1. InAlSb2 (space group R3m), neutral In interstitial, 28-atom cell, from the pure elements: SevenNet-l3i5 (machine-learned potential) formation energy E_f 1.60 eV
2. monoclinic ordered Zr₀.₂₅Ti₀.₇₅O₂ (space group Cm), neutral antisite Zr on the Ti sublattice (site 2 of 3), 36 atoms per supercell: GGA-PBEsol mean radial displacement of the defect's first coordination shell (positive outward) 0.095 Å, greatest distance moved by any host atom 0.135 Å
3. tetragonal Ba₃SiO₅ (tribarium silicate) (space group I4/mcm): MACE-MPA-0 (machine-learned potential) E_form -3.00 eV/atom
4. ZrN (space group P63/mmc), (10-10) surface, 11.1 Å film: PET-MAD-S 1.6 (machine-learned potential) E_surf 2.26 J m⁻²
5. Ti3Pb (space group P63/mmc), (0001) surface, 4.7 Å film: EAM (force field) E_surf 0.79 J m⁻²
6. tetragonal GeC₃ (space group P4̄m2): GGA-PBEsol bulk modulus B0 272 GPa
7. monoclinic Ga₈TeSSe₆ (space group Cm): GLLB-SC calculated band gap 1.60 eV
8. (1 1 0) CsCl-type ruthenium aluminide surface, thickness t = 6.3 Å: revPBE density of states N(E) averaged over approximately EF ± 0.2 eV 0.887 states/eV per atom
9. 1T-tin diselenide, 2D sheet, 2-layer-thick film: PBE+D3(BJ) cleavage energy Ecl 0.37 J m⁻²
10. (112̄0) trigonal Ge₂SbAuTe₅ surface (space group P3m1), thickness t = 6.5 Å: GGA-PBE mean distance to the closest neighbouring atom 2.729 Å, slab thickness d between the centres of the outermost atoms 4.370 Å, minimum nearest-neighbour distance 2.617 Å
11. monoclinic TiSiN₂O (space group Cc): rVV10+U (remark: doubtful) directional harmonic mean hole mass ⟨1/mh*⟩⁻¹ 2.625 m_e
12. NaLiMn2S4 (space group Pmm2), As substituting for S (site 1 of 4), 25% As: WC (remark: not the ground state) density of states N(E) averaged over approximately EF ± 0.4 eV 0.301 states/eV per atom, spin polarisation in the vicinity of the Fermi level 27.82 %, total spin magnetic moment of the cell 7.006 μB, maximum atom-resolved spin moment 3.495 μB
13. rhombohedral CoAg (space group R3̄m): GGA-PBE density of states N(E) averaged over approximately EF ± 0.2 eV 0.985 states/eV per atom, average vF 3.558 10⁵ m/s, spin polarisation in the vicinity of the Fermi level -69.48 %, maximum atom-resolved spin moment 1.793 μB
14. (0 1 0) orthorhombic IrCo₂Al surface (space group Immm), thickness t = 4.1 Å: GGA-PBEsol density of states N(E) averaged over approximately EF ± 0.2 eV 1.082 states/eV per atom, spin polarisation in the vicinity of the Fermi level -33.22 %, maximum atom-resolved spin moment 1.520 μB
15. tetragonal SnS₂ (tin disulfide) (space group I4̄2d), (1 1 0)-oriented surface, thickness t = 9.5 Å: RPBE+D3 calculated Eg^dir 1.482 eV; vs measured: bulk SnS2 (CdI2 type, P-3m1): smallest direct gap 2.88 eV (single crystal, forbidden direct transitions, optical absorption)
16. hexagonal GeHfO₄ (space group P6₃mc), neutral antisite Ge on the Hf sublattice, 36-atom supercell, elemental reference states: GGA-PBEsol formation energy E_f 5.84 eV
17. (0 1 0) monoclinic Na₃In₂CoO₆ surface (space group C2/m), thickness t = 9.4 Å: r²SCAN mean distance to the closest neighbouring atom 2.083 Å, slab thickness d between the centres of the outermost atoms 7.762 Å, minimum nearest-neighbour distance 1.938 Å
18. hexagonal Co₃Ge₂ (space group P6̄m2): LDA (remark: doubtful: it includes the strain energy of another functional's geometry) E_form -0.11 eV/atom
19. (1 1 0) cubic ZrPtSi surface (space group F4̄3m), thickness t = 10.8 Å: rSCAN (remark: doubtful: it includes the strain energy of another functional's geometry) E_surf 2.12 J m⁻²
20. monoclinic Ta₂NbAl₉ (space group C2/m), neutral Al vacancy (site 2 of 4), 24 atoms per supercell: LDA density of states N(E) averaged over approximately EF ± 0.4 eV 0.374 states/eV per atom
21. Li2GaAlO4 (space group C2/m): HSE06@PBE calculated Eg^dir 6.814 eV
22. trigonal In₂GaB₃N₃P₃ (space group P31m), neutral B self-interstitial, 36-atom supercell, elemental reference states: GGA-PBE formation energy E_f 3.11 eV
23. orthorhombic HfTe₅ (hafnium pentatelluride) (space group Cmcm): PBE+D3(BJ) atomic volume 31.7 Å^3/atom; vs measured: volume 32.95 Å³/atom (diffraction)
24. (101̄0) wurtzite cadmium selenide surface (space group P6₃mc), thickness t = 11.4 Å: GGA-PBE EA 4.57 eV; vs measured: CdSe (wurtzite, P63mc): electron affinity 4.95 eV (300 K)
25. monoclinic BeAl₂O₄ (beryllium aluminate) (space group P2₁/m): MACE-MPA-0 (machine-learned potential) θD from the mean sound velocity 740.9 K; vs measured: BeAl2O4 (olivine, Pnma): Debye temperature 1072.1 K (298 K, from elastic constants, ultrasonic pulse)
26. orthorhombic PbSe (lead selenide) (space group Cmcm), 2D sheet, 4-layer-thick film: optB88-vdW cleavage energy Ecl 0.46 J m⁻²
27. rhombohedral ordered Sn₀.₅Si₀.₃Ge₀.₂ (space group R3m): r²SCAN (remark: doubtful: it includes the strain energy of another functional's geometry) mixing enthalpy with respect to R3m SnGe and R3m SnSi 8.473 meV atom⁻¹
28. (1 1 0) tetragonal Cs₂HgO₂ surface (space group I4/mmm), thickness t = 6.4 Å: HSE06@PBE calculated band gap 3.54 eV
29. (1 0 0) orthorhombic Mg₂Hg surface (space group Pnma), thickness t = 12.2 Å: r²SCAN (remark: doubtful: it includes the strain energy of another functional's geometry) E_surf 0.72 J m⁻²
30. tetragonal Mn₂ZnAl (space group P4/mmm): PET-OMat-S (machine-learned potential) Voigt–Reuss–Hill shear modulus 82.25 GPa, aggregate Young's modulus Y (VRH) 194.9 GPa, single-crystal elastic constant C11 218.3 GPa, single-crystal elastic constant C12 39.79 GPa, single-crystal elastic constant C13 65.17 GPa, single-crystal elastic constant C33 155.1 GPa
31. tetragonal RuRhAl₂ (space group P4/mmm): GGA-PBEsol E_form -0.89 eV/atom
32. Co2FeAl (space group P4/mmm), (110) surface, 6.1 Å film: GGA-PBEsol density of states N(E) averaged over approximately EF ± 0.2 eV 0.796 states/eV per atom, spin polarisation in the vicinity of the Fermi level -46.76 %, maximum atom-resolved spin moment 2.918 μB